(100)-oriented NiCoSi2 surface in P21, slab thickness = 13.2 Å
functional: r2SCAN
calculated Eg: 0.00 eV

GaMg2CuS4 in I-42m
functional: SevenNet-0 (machine-learned potential)
Hill-averaged shear modulus GH: 24.46 GPa
Young's modulus E in the Hill approximation: 64.80 GPa
single-crystal elastic constant C11: 81.52 GPa
single-crystal elastic constant C12: 51.42 GPa
single-crystal elastic constant C13: 51.39 GPa
single-crystal elastic constant C33: 82.11 GPa

ordered AlAs0.5Sb0.5 in R3m
functional: TPSS
mean atomic volume: 26.5 Å³ per atom

(11-20)-oriented Zn2CaSb2 surface in P-3m1, slab thickness = 8.8 Å
functional: LDA
EA: 3.25 eV

MgZnCl4 in P2/m, sheet, 1 layer
functional: RPBE+D3
calculated direct band gap: 4.773 eV

ordered Al0.75Ga0.25Te0.25Se0.375S0.375 in P3m1
functional: PET-OMat-S+D3(BJ) (machine-learned potential)
mean atomic volume: 24.6 Å³ per atom

ordered Hf0.5Ti0.5N in C2/m, W-on-Hf substitution, 25% W doping
functional: AM05
density of states within about 0.4 eV of the Fermi energy: 0.363 states/eV per atom

galena (lead monosulfide), (001) surface plane, slab thickness = 14.7 Å
functional: HSE06@PBE
valence band maximum below the vacuum level: 4.50 eV
lab value: PbS (Fm-3m): ionisation energy = 5 eV (photoemission threshold)

(110)-oriented ordered Hf0.5Ti0.5Si2 surface in F222, slab thickness = 4.2 Å
functional: PBEsol
mean nearest-neighbour distance: 2.460 Å
film thickness t from the outermost nuclear positions: 3.041 Å
shortest interatomic contact: 2.393 Å

(010)-oriented NiPtZr2 surface in P21/m, slab thickness = 8.4 Å
functional: PBE
E_surf: 1.81 J m⁻²

ordered Mg0.25Cd0.25Zn0.5O in Amm2
functional: PBEsol
theoretical density: 5.142 g/cm³
mean nearest-neighbour distance: 1.985 Å
lattice constant a: 3.313 Å
lattice parameter b: 7.836 Å
c: 8.247 Å
average distance from Mg to its 4 nearest neighbors: 1.999 Å

Ti2HfC3 in P-3m1, Sc-on-Hf substitution, on 1 of 4 sublattice sites
functional: PBE
substitution energy E_sub: 1.10 eV

(001)-oriented Pd4Se surface in P-421c, slab thickness = 5.6 Å
functional: r2SCAN
mean nearest-neighbour distance: 2.404 Å
film thickness t from the outermost nuclear positions: 5.259 Å
shortest interatomic contact: 2.378 Å

manganese monoantimonide in P63/mmc
functional: r2SCAN
magnetic moment per atom: 1.87 μ_B/atom
lab value: saturation moment per atom = 1.75 μB

orthorhombic stannous selenide in Pnma
functional: rev-vdW-DF2
mean atomic volume: 27.4 Å³ per atom
lab value: SnSe (Fm-3m): volume = 27.27 Å³/atom (diffraction)

(010)-oriented ordered Mg0.5Zn0.5O surface in C2/m, slab thickness = 6.1 Å
functional: PBE
EA: 3.93 eV